Calculated properties

vulcanite copper(II) telluride
functional: B3LYP
remark: it relaxed far from the starting structure
average volume per atom: 37 Å3/atom
experiment: volume 22.45 Å³/atom (diffraction)

half-Heusler CoZrSb
functional: r2SCAN
atomization energy per atom: 5.06 eV per atom

IrO2 (P42/mnm)
functional: rVV10
ΔE_f: -1.0 eV per atom
experiment: formation enthalpy -242.7 kJ/mol (298.15 K)

InKSe₂ (C2/c, No. 15), r2SCAN+rVV10 optimized structure
functional: PBEsol-1/2
calculated minimum direct band gap: 2.69 eV
experiment: InKSe2 (C2/c): optical gap 2.71 eV (at an unstated temperature, from a Tauc plot of absorption, on a film)

L12 trinickel silicide
functional: revPBE
elastic tensor component C33: 296 GPa
elastic tensor component C44: 126 GPa
elastic tensor component C66: 126 GPa

rock-salt CaSe (Fm-3m)
functional: PBE
static dielectric constant κ: 13
experiment: static permittivity 7.8

L12 IrMn₃
functional: r2SCAN+D3
net magnetization: 0.9 μB per atom

manganese metasilicate clinopyroxene
functional: optB86b-vdW
ΔE_f: -2.3 eV per atom
experiment: MnSiO3 (rhodonite, P-1): formation enthalpy -1321.6 kJ/mol (298.15 K)

Sr₂V₃O₁₈Se₅ (Pnma, No. 62)
functional: PBE0
calculated band gap E_g: 4.9 eV

anatase (titania)
functional: vdW-DF-cx
a: 3.788 angstrom
lattice parameter c: 9.500 angstrom
experiment: a = 3.784, c = 9.507 Å (anatase)

NiAs-type SnPt
functional: r2SCAN+rVV10, corrected for spin-orbit coupling
ΔE_f: -0.6 eV per atom
experiment: formation enthalpy -117 kJ/mol (NiAs type, 298 K)

alpha-iron tetraphosphide, r²SCAN-relaxed geometry
functional: G0W0 from PBE
calculated minimum direct band gap: 1.17 eV
experiment: band gap 0.32 eV (monoclinic, 300 K, thermal gap, twice the resistivity activation energy, resistivity vs temperature)

bismuth copper oxyselenide (P4/nmm, No. 129)
functional: PBE+D3
ΔE_f: -0.7 eV per atom

cesium iodate (R3m, No. 160)
functional: vdW-DF2
a: 6.734 angstrom
lattice parameter c: 8.405 angstrom
experiment: a = 6.605 Å

chalcopyrite copper iron sulfide, r²SCAN-relaxed geometry
functional: G0W0 from r2SCAN
calculated minimum direct band gap: 1.03 eV
experiment: CuFeS2 (I-42d): smallest direct gap 0.76 eV (film, spectroscopic ellipsometry)

Pb₂VO₈Se₂Cl (P2₁, No. 4)
functional: BEEF-vdW
calculated band gap E_g: 1.7 eV
experiment: Pb2VO8Se2Cl (monoclinic): band gap 2.41 eV

sodium beta-alumina (NaAl₁₁O₁₇)
functional: MS2
isotropic shear modulus: 74.6 GPa
isotropic Young's modulus: 195 GPa
effective isotropic Poisson ratio: 0.303
elastic tensor component C11: 342 GPa
elastic tensor component C12: 133 GPa
elastic tensor component C13: 70.4 GPa
experiment: Young's modulus 210 GPa (beta alumina, ceramic, nominal composition), Poisson's ratio 0.25 (beta alumina, ceramic, nominal composition), C11 338 GPa (beta alumina, single crystal, inelastic neutron scattering), C12 143 GPa (beta alumina, single crystal, inelastic neutron scattering)

layered VLiO₂
functional: BLYP
remark: in its own antiferromagnetic order
net magnetization: 0.0 μB per atom

NbCuK₂S₄ (Fddd, No. 70)
functional: rVV10
a: 5.590 angstrom
lattice parameter b: 12.998 angstrom
lattice parameter c: 22.823 angstrom
experiment: a = 5.585, b = 13.132, c = 23.126 Å (diffraction, on the paper's own axes)

C14 zirconium dialuminide
functional: LDA
a: 5.214 angstrom
lattice parameter c: 8.620 angstrom
experiment: a = 5.275, c = 8.736 Å (C14)

orthorhombic ZnGeN2 (Pna21)
functional: PBEsol
a: 5.444 angstrom
lattice parameter b: 6.408 angstrom
lattice parameter c: 5.186 angstrom
experiment: a = 5.454, b = 6.441, c = 5.194 Å (diffraction, on the paper's own axes)

LTB (I4₁cd, No. 110)
functional: PET-OMat (a learned potential that was trained on PBE), at its own relaxed structure and not DFT's
average volume per atom: 10 Å3/atom
experiment: volume 8.89 Å³/atom (diffraction)

C15 NbCr2 (Fd-3m)
functional: PBE
ΔE_f: 0.0 eV per atom
experiment: formation enthalpy -5 kcal/mol (298 K)

Ta4AlC3 (P63/mmc)
functional: r2SCAN
bulk modulus B_0: 250 GPa
experiment: bulk modulus 261 GPa (powder, anvil cell compression)